half-Heusler VCoGe / PBEsol / polycrystalline transverse sound velocity: 3.568 km s⁻¹ / θ_D^el: 498.2 K
Mn3AlTe6 (Pm), at 3 GPa / LDA / calculated bandgap: 0.00 eV
Sc5Pb4 (C2/m) / PET-MAD-S 1.6 (machine-learned potential) / average volume per atom: 24.2 Å³ per atom
V7Ru (I4/mmm), -1.5% uniaxial strain along [001] / r2SCAN+rVV10 / density of states N(E) averaged over approximately E_F ± 0.2 eV: 1.042 states/eV per atom / elastic strain energy: 2.170 meV/atom / uniaxial tensile stress (negative in compression): -3.474 GPa
VBr₂Cl (Ama2), on the lattice of TiBr2Cl / LDA / density of states N(E) averaged over approximately E_F ± 0.2 eV: 0.924 states/eV per atom / spin polarisation in the vicinity of the Fermi level: 83.56 % / largest on-site spin moment: 1.488 Bohr magnetons
inverse Heusler Mn₂CoAl (F4̄3m), +1.8% shear strain between [110] and [001] / PBEsol+SOC (remark: doubtful) / largest on-site spin moment: 2.421 Bohr magnetons / maximum on-site orbital magnetic moment (absolute value): 0.035 Bohr magnetons
Rh₄Zn₃P (I4/mmm) / PBEsol (remark: without LO-TO splitting) / highest Γ-point phonon frequency: 284 cm⁻¹
AlFeNi₂C (P4/mmm) / optB86b-vdW (remark: doubtful: it includes the strain energy of another functional's geometry) / formation energy: -0.22 eV atom⁻¹
VB₃ (R3̄m) / r2SCAN / a: 2.936 Å / c lattice constant: 24.98 Å / mass density: 4.456 g/cc / mean distance to the closest neighbouring atom: 1.820 Å / d_min(B–first shell): 1.695 Å / distance from B to its farthest first-shell neighbor: 2.145 Å
Cs₃Tl₂GaO₆ (C2/m), +1.5% biaxial strain in the (010) plane / r2SCAN (remark: doubtful) / harmonic mean of the directional hole effective masses: 1.829 m_e
ordered TiSi₀.₅Ge₀.₅ (C2/m), +1% biaxial strain in the (100) plane / r2SCAN / a: 8.362 Å / lattice constant b: 3.685 Å / c lattice constant: 9.007 Å / mass density: 5.289 g/cc / mean distance to the closest neighbouring atom: 2.616 Å / d_min(Ge–first shell): 2.623 Å
A15 Ti₃Ir (Pm3̄n), +2% uniaxial strain along [001] / HSE06 / calculated bandgap: 0.00 eV; vs lab value: unstrained Ti3Ir (A15, Pm-3n): band gap 0 eV (a metal, no gap)
Ho2Mn5C4 (Fmmm) / PBE / formation energy: -0.22 eV atom⁻¹
Lu₃CP (Cmcm) / LDA / density of states N(E) averaged over approximately E_F ± 0.2 eV: 0.766 states/eV per atom
Co₃PdTe₈ (C2/m) / MACE-MPA-0 (machine-learned potential) / formation energy: -0.26 eV atom⁻¹
Sr₂SnP₂ (Immm) / RPA@r2SCAN / formation energy: -0.84 eV atom⁻¹
Pd2AuIn (P4/mmm) / PBEsol / θ_D^el: 284.5 K
Ni₄S (P4̄2₁c) / PBEsol / θ_D^el: 447.6 K
B1 aluminium nitride, -3% uniaxial strain along [110] / SCAN+rVV10 / average volume per atom: 8.0 Å³ per atom; vs lab value: unstrained AlN (P63mc): volume 10.43 Å³/atom (diffraction)
Mn₃Sn (Pm3̄m) / TM (remark: not the ground state) / magnetization M: 1.72 Bohr magnetons per atom
SrBiFeSnO₆ (R3) / HSE06 (remark: not the ground state) / average volume per atom: 12.9 Å³ per atom
Co₅Ir (P4/mmm), -1.5% biaxial strain in the (001) plane, other dimensions held / r2SCAN / magnetization M: 1.65 Bohr magnetons per atom
AgCu2GaTe4 (I-42m) / MACE-MPA-0 (machine-learned potential) / Hill-averaged shear modulus G_H: 12.74 GPa / E_VRH: 34.82 GPa / elastic stiffness coefficient c11: 54.99 GPa / elastic stiffness coefficient c12: 39.23 GPa / elastic stiffness coefficient c13: 37.24 GPa / elastic stiffness coefficient c33: 53.16 GPa
Ir₈Li₃ZnGe₄ (I4/mmm), on the lattice of Co8Li3ZnGe4 / LDA / density of states N(E) averaged over approximately E_F ± 0.4 eV: 0.180 states/eV per atom
Na2SiS3 (C2/m) / PBEsol (remark: doubtful) / harmonic mean of the directional hole effective masses: 1.482 m_e
rutile manganese(IV) oxide / HISS / calculated bandgap: 2.53 eV; vs lab value: band gap 0.26 eV (powder)
scandium sesquioxide (Sc₂O₃) (Pbca) / rigid-ion Morse (force field) / average volume per atom: 11.6 Å³ per atom; vs lab value: Sc2O3 (Ia-3): volume 11.92 Å³/atom (diffraction)
niobium monotelluride (NbTe) (P6₃/mmc) / WC / average volume per atom: 23.0 Å³ per atom
Ca2V2Ni11Pd (I4/mmm) / PBEsol / average volume per atom: 12.4 Å³ per atom
ytterbium diiodide (YbI₂) (Pnma), on the lattice of EuI2 / MGGAC (remark: 4f levels left out) / calculated minimum direct band gap: 4.343 eV
Li8SnSiO8 (Amm2) / G0W0+BSE / exciton binding energy (lowest direct state): 1.405 eV / lowest bright exciton energy: 5.148 eV / BSE refractive index at 589 nm: 1.698
Ag₄CuAl₅ (P4/mmm), on the lattice of Rh4CuAl5 / PBEsol / power reflection coefficient at 589 nm: 73.56 % / index of refraction at 589 nm: 2.970 / Im(ñ) at 589 nm: 5.400